formula & symmetry & theory & result & experimental value \\
\hline
SmNiGa & Pnma & r²SCAN & compression modulus 92 GPa & - \\
Ti2MnFe3 (11-22) surface & P6_3/mmc & r²SCAN & E_surf 2.4 J/m² & - \\
cubic AlAs (110) surface & - & HSE06, as a correction to r2SCAN+rVV10 & ionisation energy calculated with HSE06 5.78 eV; electron affinity (EA) from the HSE06 hybrid functional 3.70 eV & AlAs (F-43m): ionisation energy 6 eV, electron affinity 3.5 eV (approximate value) \\
MoMnB2 & Pmmn & r²SCAN & G 204 GPa; Young's modulus 489 GPa & - \\
C49 HfSi2 (131) surface & - & r2SCAN+rVV10 & vacuum work function 4.5 eV & HfSi2 (Cmcm): work function 4.51 eV (298 K) \\
BiIn31Se32S16 & Cm & HSEsol & computed band gap including spin-orbit coupling 2.06 eV; crystal density 4.30 g/cm^3; E_compound − E_competing phases 65 meV atom⁻¹ & - \\
ZnBeTe2 & P-4m2 & the study of doping limits (r2SCAN+rVV10, against HSE06's band edges) & n-type doping limit below the CBM 0.81 eV; E_pin(p-type) − E_VBM -0.80 eV; lower of the n-type and p-type doping limits -0.80 eV & - \\
Ba16Mn7TiO32 & C2/m & r2SCAN+U & G 56 GPa; Young's modulus 143 GPa & - \\
BiInS2 & P2_1/m & r2SCANh & computed band gap 0.4 eV & - \\
1T-TiS2 & P-3m1 & r2SCAN+D4 & G 28 GPa; Young's modulus 69 GPa & - \\
X2-Y2SiO5 & C2/c & HSE & computed band gap 6.5 eV & optical gap 6.69 eV (8 K) \\
ScSnO & P4/nmm & r²SCAN & crystal density 5.48 g/cm^3; E_compound − E_competing phases 165 meV atom⁻¹; cohesive energy 5.51 eV/atom; total DOS at the Fermi energy 0.18 per eV per atom & - \\